| formula | symmetry | case | theory | volume [Å³/atom] | experiment |
|---|---|---|---|---|---|
| MnNi | Amm2, no. 38 | +1% strain applied along the [010] axis | LDA | 10.5 | unstrained MnNi (P4/mmm): volume 11.89 Å³/atom (diffraction) |
| alpha-molybdenum diboride | P6/mmm, no. 191 | -1% (0001) biaxial strain | PET-OMAD-S (machine-learned potential) | 8.6 | unstrained MoB2 (P6/mmm): volume 8.27 Å³/atom (diffraction) |
| AgSbCl4 | C2/m | +2% biaxial strain in the (100) plane | vdW-DF-cx | 27.4 | - |
| GaAl4Sb5 | R3m | -0.75% biaxial strain in the (0001) plane | PET-OMAD-S (machine-learned potential) | 28.7 | - |
| CuAu-ordered GaAlAs2 | P-4m2 | - | GFN1-xTB (tight binding) | 22.8 | - |
| Cl6SiZn | R-3, no. 148 | - | PBE | 21.5 | - |
| GeTiO4 | P63mc | - | rigid-ion Morse (force field) | 22.0 | - |
| K2TaNbO6 | Fm-3m | - | LAK | 13.0 | - |
| CoAgAl | I4mm | -1.6% uniaxial strain along [001] | PET-OMAD-S (machine-learned potential) | 13.3 | - |
| HfN6Zr5 | P-6m2, no. 187 | - | PBEsol | 11.7 | - |
| HfZrO4 | Pmmn | +0.5% uniaxial strain along [100] | LDA | 10.7 | - |
| magnesium metasilicate (MgSiO3) | R3c, no. 161 | - | RPBE | 8.9 | MgSiO3 (Pbca): volume 10.43 Å³/atom (diffraction) |
| KO3Ti | P4mm, no. 99 | - | PBE | 15.5 | - |
| Al6AsP5 | P-4m2, no. 115 | under 4 GPa pressure | r2SCAN+D3(BJ) | 19.9 | - |
| CoSn4Y | Cmmm, no. 65 | - | PBE | 23.4 | - |
| GeSiSn2 | R3m, no. 160 | - | PBE | 29.2 | - |
| NaCl-type caesium iodide | - | - | PBEsol | 55.9 | CsI (Pm-3m): volume 47.62 Å³/atom (diffraction) |
| CuPF4 | Cmmm | at 12 GPa | PBEsol | 11.2 | - |
| Cl2Sb2ScTa | P2/m, no. 10 | under 8 GPa pressure | PBE+D3(BJ) | 20.1 | - |
| MoSi6TiW | Fmm2, no. 42 | - | MACE-MPA-0 (machine-learned potential) | 13.5 | - |
| zircon-type ScPO4 | I41/amd | +0.75% uniaxial strain along [110] | PET-MAD-S 1.6 (machine-learned potential) | 10.5 | unstrained ScPO4 (I41/amd): volume 10.50 Å³/atom (diffraction) |
| W2Se3Te | P3m1 | - | rev-vdW-DF2 | 21.7 | - |
| CuSbS2 | R3m | - | PET-OMAD-S (machine-learned potential) | 21.3 | CuSbS2 (Pnma): volume 20.70 Å³/atom (diffraction) |
| elemental manganese (Mn) | Im-3m, no. 229 | under 6 GPa pressure | PBEsol | 10.3 | Mn (I-43m) at ambient pressure: volume 12.21 Å³/atom (298 K, diffraction) |
| CaCs2O12V4 | P4/mmm, no. 123 | - | PBE+U | 18.6 | - |
| yttrium orthoscandate (YScO3) | P2/m, no. 10 | - | PET-OMAD-S+D3(BJ) (machine-learned potential) | 11.9 | - |
| Al6Mn | Cmcm, no. 63 | - | PET-OMat-S (machine-learned potential) | 15.3 | - |
| Cl6KTeTl | P42/mmc, no. 131 | - | PET-OMat-S (machine-learned potential) | 31.1 | - |
| BiSbV2O8 | Imm2 | - | PBE+U | 12.4 | - |
| hcp lanthanum metal | - | +3% (0001) biaxial strain | LDA | 33.7 | unstrained La (Fm-3m): volume 37.13 Å³/atom (diffraction) |
| BiK2O6Ta | P4/mmm, no. 123 | under 4 GPa pressure | PET-OMAD-S (machine-learned potential) | 13.2 | - |
| CoMo2NiP2 | P-62m, no. 189 | under 6 GPa pressure | PBE | 12.0 | - |